* Nb5Mo3 [#123]: r²SCAN+rVV10 (remark: doubtful: it includes the strain energy of another functional's geometry) ΔHf -0.12 eV atom⁻¹
* Fe3Al2Ge [#164], cell parameters taken from Fe3Al2Si: PBEsol DOS near EF (about ±0.2 eV) 0.902 states/eV per atom, spin polarization ratio near the Fermi energy -37.96 %, largest on-site spin moment 0.365 μ_B, magnetocrystalline anisotropy energy (MAE, easy axis positive) 0.001 meV atom⁻¹, magneto-crystalline anisotropy energy (MAE) per volume (positive values favour an easy axis) 0.010 MJ/m³, orbital magnetic moment of the most magnetic element 0.018 μ_B
* Mg3Y3ZnSi2 [#189]: PBEsol C33 121.2 GPa, C44 74.15 GPa, νH 0.199, longitudinal sound velocity vl (polycrystalline) 5.979 km/s, transverse elastic wave velocity in the polycrystal 3.664 km/s, θD from elastic constants 436.6 K
* NbRh4Al [F-43m]: PBEsol lowest zone-center optical phonon frequency (negative if imaginary) -133.9 1/cm
* D019 WIr3, (11-20) in-plane biaxial strain of +1.6%: PBEsol V/N 14.7 A^3/atom; vs experiment: unstrained WIr3 (P63/mmc): volume 14.35 Å³/atom (diffraction)
* C20H16Br2 [#2], (001) in-plane biaxial strain of +1.6%: LDA theoretical Eg^dir 3.323 eV
* CsAgCdS2 [#119]: mBJ strong-absorption onset (α = 10 μm⁻¹) 4.029 eV, R(589 nm) 16.06 %, optical constant n at 589 nm 2.336, extinction coefficient κ (λ = 589 nm) 0.046, optical constant n at 193 nm 2.647, extinction coefficient κ (λ = 193 nm) 1.237
* CoNi [#166]: r2SCAN calculated density 9.208 g cm⁻³, nearest-neighbor distance averaged over all atoms 2.454 angstrom, lattice parameter a 2.454 angstrom, c 12.21 angstrom, closest interatomic contact involving nickel 2.454 angstrom
* Ba2SiO4 [#11], (100) in-plane biaxial strain of -2.4%: LDA (remark: doubtful) directionally averaged hole effective mass (harmonic mean) 4.872 m0
* PbHfSiO5 [#15], (100) plane strained biaxially by +1.5%, remaining dimensions unchanged: r2SCAN nearest-neighbor distance averaged over all atoms 1.828 angstrom, shortest O–X distance (X in the first shell) 1.640 angstrom, longest O–X distance (X = first-shell neighbor) 2.019 angstrom
* Pd2Si [#194], cell parameters taken from Co2Si: AM05 DOS near EF (about ±0.2 eV) 0.312 states/eV per atom
* RbCu2Zn2As3 [#115]: PET-OMat-S (machine-learned potential) V/N 21.5 A^3/atom
* Fe2Ni3Ge [#164], under an applied pressure of 3 GPa: PBEsol theoretical E_gap 0.00 eV
* Sr3WS6 [C2/m]: WC conduction-band effective mass 0.39 m0
* Pb2HgSSe2 [#107]: PET-OMAD-S (machine-learned potential) lowest zone-center optical phonon frequency (negative if imaginary) 10.75 1/cm
* Mg3LaSc2 [#123]: PBEsol (remark: without LO-TO splitting) highest optical phonon frequency at Γ 263 1/cm
* orthorhombic NdGaO3, (001) in-plane biaxial strain of +1%: PBEsol lattice parameter a 5.564 angstrom, b lattice parameter 7.742 angstrom, c 5.355 angstrom, calculated density 7.542 g cm⁻³, nearest-neighbor distance averaged over all atoms 2.052 angstrom, shortest Nd–X distance (X in the first shell) 2.336 angstrom; vs experiment: NdGaO3 (perovskite, Pnma): a = 3.851 Å (pseudocubic one-formula cell, on the paper's own axes); unstrained NdGaO3 (orthorhombic, Pnma): density 7.57 g/cm³ (single crystal)
* ScGaO3 [#194], cell parameters taken from ScInO3: LDA theoretical Eg^dir 1.518 eV
* Na2Fe2OSe2 [#139], ↑↓↑↓ spin order: HSE06 largest on-site spin moment 3.567 μ_B; vs experiment: Na2Fe2OSe2 (I4/mmm): ordered moment 3 μB (powder, for Fe, 57Fe Mössbauer hyperfine field extrapolated to 0 K)
* C6F4I2 [#14]: PET-MAD-S 1.6+D3(BJ) (machine-learned potential) V/N 17.8 A^3/atom; vs experiment: volume 17.39 Å³/atom (180 K, diffraction)
* Sb2InSn [#123]: HISS bulk modulus B0 60 GPa
* TaNb3Mo3Al [#146]: MS-PBEl (remark: doubtful: it includes the strain energy of another functional's geometry) ΔHf -0.12 eV atom⁻¹
* CoNiAg14 [#65]: MN15-L net spin moment 0.11 μB/atom
* InScPt2Ga2 [#164], under an applied pressure of 2.5 GPa: HSE06 theoretical E_gap 0.00 eV
* spinel-type Li2MoO4: vdW-DF-C09 theoretical E_gap 3.77 eV
* MoAu2 [#191]: r2SCAN DOS near EF (about ±0.2 eV) 0.812 states/eV per atom, mean carrier speed at the Fermi energy 3.559 10⁵ m/s, spin polarization ratio near the Fermi energy 63.68 %, largest on-site spin moment 0.802 μ_B
* C10H12N2O4 [#2]: HSE06+D3 theoretical Eg^dir 5.329 eV, directionally averaged hole effective mass (harmonic mean) 1.964 m0
* CaZnGe2O6 [#148]: r2SCAN ΔHf -2.09 eV atom⁻¹
* HfIr5Sn4 [#123]: OFR2 ΔHf -0.15 eV atom⁻¹
* CsCl-type TiRu, -1.5% strain along the [111] axis, no transverse cell relaxation: HSE06 theoretical E_gap 0.00 eV; vs experiment: unstrained TiRu (B2, Pm-3m): band gap 0 eV (a metal, no gap)
* Nb2MoReSe8 [P3m1], on the lattice of Nb2MoReS8: MS0 net spin moment 0.03 μB/atom
* InGaZnO4 [#160], (11-20) plane strained biaxially by +3%, remaining dimensions unchanged: r2SCAN direction-averaged in-plane stress σip (positive for tension) 10.52 GPa